- BiZr$_{2}$As$_{3}$S$_{12}$ (Pm): r2SCAN (remark: doubtful) conduction-band effective mass 1.02 m₀
- CdPb$_{3}$Te$_{4}$ (I4/mmm): MACE-MPA-0 (machine-learned potential) configurational energy (Imma ordering taken as zero) 7.750 meV atom⁻¹
- MnFePd3Pt3 (P2/m): PBEsol magnetic moment per atom 1.08 μ_B/atom
- ReWO$_{6}$ (P4/mmm), Pmm2 starting configuration: r2SCAN (remark: doubtful: it includes the strain energy of another functional's geometry) formation energy -2.02 eV atom⁻¹
- B2 AlRh (Pm-3m): PBE density 7.967 g cm⁻³, mean nearest-neighbour distance 2.600 Å, cell length a 3.003 Å, average distance from the Al site to its 8 nearest neighbors 2.600 Å [experiment: density 8.1 g/cm³ (X-ray), a = 2.98 Å (CsCl type)]
- SnHfZn₂O₆ (R3, #146): PBE0@PBE calculated E$_{g}$^dir 5.340 eV
- TaWCN (Pm), (001) plane strained biaxially by +4.5%, remaining dimensions unchanged: PBEsol mean density of states in a window of roughly ±0.4 eV centred on E$_{F}$ 0.347 states/eV per atom, strain energy E$_{s}$ 102.3 meV atom⁻¹, direction-averaged in-plane stress σ$_{ip}$ (positive for tension) 30.93 GPa
- GeSi$_{2}$O$_{6}$ (C222), [100] axis strained uniaxially by -1%: PBEsol average volume per atom 14.6 Å³/atom
- rhombohedral TiBaO$_{3}$: GW (G0W0@PBE) calculated band gap E$_{g}$ 3.91 eV [experiment: TiBaO3 (tetragonal, P4mm): band gap 3.2 eV]
- Pb3SnTi2O9 (P4/mmm): PBE conduction-band effective mass 0.74 m₀
- ordered PtGe$_{0.5}$Si$_{0.5}$ (Pmc2$_{1}$): PBE cell length a 3.701 Å, b 6.081 Å, cell length c 5.741 Å, density 12.62 g cm⁻³, mean nearest-neighbour distance 2.450 Å
- Fe$_{2}$TaW (Fm$\bar{3}$m): PW91 (remark: doubtful: it includes the strain energy of another functional's geometry) formation energy 0.02 eV atom⁻¹
- ScSbS$_{3}$ (C2/m): PBE+D3(BJ) hole effective mass (harmonic mean over directions) 1.139 m₀
- bcc Fe (Im-3m): PBEsol bulk elastic modulus 225 GPa [experiment: bulk modulus 168.3 GPa (300 K)]
- SnBeCTe (I2$_{1}$2$_{1}$2$_{1}$), at p = 4.5 GPa: PBEsol calculated band gap E$_{g}$ 0.00 eV
- WAs$_{2}$ (I4/mmm): LDA mean density of states in a window of roughly ±0.2 eV centred on E$_{F}$ 0.624 states/eV per atom, mean carrier speed at the Fermi energy 5.664 10⁵ m/s
- ReTaS$_{4}$, two-dimensional (2D) nanosheet: PBEsol E$_{vac}$ − E$_{VBM}$ 5.70 eV
- Ta3VC4 (Pmmm), on the lattice of Ta3NbC4: PBEsol mean density of states in a window of roughly ±0.2 eV centred on E$_{F}$ 0.410 states/eV per atom
- ZrS2 (Pca21): GW (G0W0@PBEsol) calculated E$_{g}$^dir 1.907 eV
- GaP, +4.5% [110]/[001] shear strain: HSE06@PBE calculated E$_{g}$^dir 2.525 eV [experiment: unstrained GaP (F-43m): smallest direct gap 2.8 eV]
- ordered SnSe$_{0.75}$S$_{0.25}$ (Pm$\bar{3}$m), +3.6% isotropic strain within the (111) plane: HSE06 calculated band gap E$_{g}$ 0.00 eV [experiment: unstrained SnSe0.75S0.25 (alloy, Pnma): band gap 0.94 eV (300 K)]
- GaS (R$\bar{3}$m): PBE+D3(BJ) lowest Γ-point phonon frequency excluding acoustic modes (imaginary reported as negative) 70.48 1/cm
- ordered Hf$_{0.25}$Ti$_{0.75}$O$_{2}$ (C2/m), [010] axis strained uniaxially by -3%: PBEsol average volume per atom 10.7 Å³/atom
- Sn$_{6}$Cu$_{5}$Co (P$\bar{3}$m1), [1$\bar{1}$00] axis strained uniaxially by -2%: PBEsol average volume per atom 17.8 Å³/atom